Calculated properties

Within r2SCAN+rVV10, Cs2RbErO3 (C2/m, #12) is found to have a volume of 24.9 A^3/atom.

Within r2SCAN+rVV10, the (130) surface of CsZnI3 (Cmc21) (remark: perhaps lowered by a distortion) is found to have a surface energy γ of 0.18 J/m².

Within r2SCAN+rVV10 with independent particles and HSE06's gap, InAlS3 (P6_1, #169) is found to have a νd of 16.7, a polarization anisotropy of the absorption onset of 0.07 eV, an independent-particle electronic dielectric constant of 5.26, a maximum theoretical power conversion efficiency (PCE) of a solar absorber layer 500 nm thick of 0.8 % and a linear absorption coefficient at a wavelength of 589 nm of 0.00 per μm.

Within r2SCAN, Reuss's bound at 300 K, Ca3VN3 (Cmcm, #63) is found to have a BR (300 K, r2SCAN) of 90.1 GPa.

Within r2SCAN, K2Mo3O10 (potassium trimolybdate) (C2/c, #15) is found to have a volume of 16.3 A^3/atom. As measured, it has a volume of 16.02 Å³/atom (diffraction).

Within phonons alone in r2SCAN, at 300 K, Zr2Si (I4/mcm) is found to have an electron λ_mfp (300 K, r2SCAN, any SOC correction applied) of 9.9 nm and a resistivity due to electron-phonon scattering at 300 K of 20.45 uOhm cm. In the lab, Zr2Si (I4/mcm) shows a resistivity of 49.4 μΩ cm (tetragonal).

Within r2SCAN, from the Fermi surface, YTa2N4 (Cmcm) is found to have a directionally averaged Drude plasma energy of 2.83 eV.

Within r2SCAN, B2 ScCu (Pm-3m, #221) is found to have a formation energy from the elements of -0.27 eV per atom.

A (1 1 0) slab of V3O7 (trivanadium heptoxide) (I4/mmm, #139) was studied in r2SCAN, where its E_vac − EF equals 5.50 eV.

Within Boltzmann equation in r2SCAN, with S's mass set to 127.6, ordered BeTe0.5S0.5 (I-42d, #122) (temperature: 300, grain: 20, mass of: S, mass: 127.6) is found to have a Tr(κph)/3 at T = 300 K from the phonon Boltzmann equation at the r2SCAN level, with one atomic species assigned a different mass of 51.93 W/mK, a r2SCAN Boltzmann-transport lattice thermal conductivity κl along the best-conducting direction at 300 K after mass substitution on one element of 52.49 W/mK, a lowest directional κL at 300 K (r2SCAN, phonon BTE, mass of one element altered) of 50.83 W/mK, a r2SCAN-BTE phonon thermal conductivity anisotropy factor (highest/lowest direction) at 300 K after changing the atomic mass of one element of 1.03, a r2SCAN BTE isotope-pure κph at T = 300 K, averaged over directions, with one element assigned a different mass of 63.95 W/mK and a mean relative phonon linewidth at 300 K (BTE, r2SCAN, one element's mass changed) of 0.50 %.

FeSb4 (C2/m, #12) (without spin polarization) was studied in r2SCAN, where its volume equals 25.1 A^3/atom.

Within r2SCAN, ZrNbRh6 (Fm-3m, #225) is found to have a volume of 14.8 A^3/atom.

Within HSE06, Li2ZnSnSe4 (I-4) is found to have a computed bandgap of 2.56 eV. In the lab, Li2ZnSnSe4 (monoclinic, Pc) shows a band gap of 2.0 eV.

Ca2Cu2Ga (Immm, #71) (pair: Cu Ga) was studied in a learned potential, in random cells that it relaxed and DFT didn't, where its E_ord (MLIP energies, cells relaxed with the MLIP and not DFT) equals 43 meV atom⁻¹.

Mn3Co4Ge (I4/mmm, #139) was studied in phonons alone in PBEsol, with the spins held in order, at 300 K, where its resistivity due to electron-phonon scattering at 300 K equals 45.11 uOhm cm and its phonon-limited electron MFP at 300 K equals 6.9 nm.

Within r2SCAN with spin-orbit coupling, TiAsTe (Immm, #71) is found to have a signed inversion gap at the r2SCAN level (positive if normal, negative if inverted) of -1.52 eV.

RbAu3Sn4 (P4/mmm, #123) was studied in the bands' velocities (r2SCAN, with PBEsol's spin-orbit correction), where its Drude plasma energy at the r2SCAN level, with any correction for the spin-orbit interaction equals 4.84 eV.

Within r2SCAN, Ba3CoO5 (I4/mcm, #140) is found to have a volume of 17.2 A^3/atom.

Within r2SCAN+U with the gap of HSE06, with independent particles, MnAsO4·H2O (C2/c, #15) is found to have a film extinction coefficient at 193 nm of 0.32 and a real part of the film's complex refractive index at 193 nm of 2.06.

Within r2SCAN+rVV10, the (3 1 1) In5Se8 surface (F-43m, #216) is found to have a surface energy γ of 0.30 J/m².

Ag2HgSnSe2S2 (C2, #5) was studied in HSE06, where its computed bandgap equals 0.68 eV.

Within r2SCAN, Ni8Pd3As4 (Fm-3m, #225) is found to have a formation energy from the elements of -0.27 eV per atom.

Within r2SCAN, ordered Cd0.75Zn0.25Se (I-42m, #121) (temperature: 300) is found to have a c-axis phonon thermal conductivity κph at T = 300 K (Boltzmann transport equation, r²SCAN meta-GGA) of 5.23 W/mK.

LaGaSe2 (Pm) was studied in AMSET without the carriers' screening of phonons (r2SCAN's bands fitted to HSE06's, with spin-orbit coupling), where its AMSET hole drift mobility at T = 600 K equals 37 cm²/(V s), its (S²σ)_max for hole doping (AMSET, T = 600 K) equals 12.3 μW/(cm K²), its thermoelectric power from AMSET for 10¹⁹ holes/cm³ at 600 K equals 307 μV/K, its peak p-type ZT at 600 K with an assumed lattice thermal conductivity equals 0.43, its μh (AMSET, 600 K, second-best axis) equals 35 cm²/(V s) and its hole POP scattering rate at 600 K (undoped crystal) equals 110.6 per ps.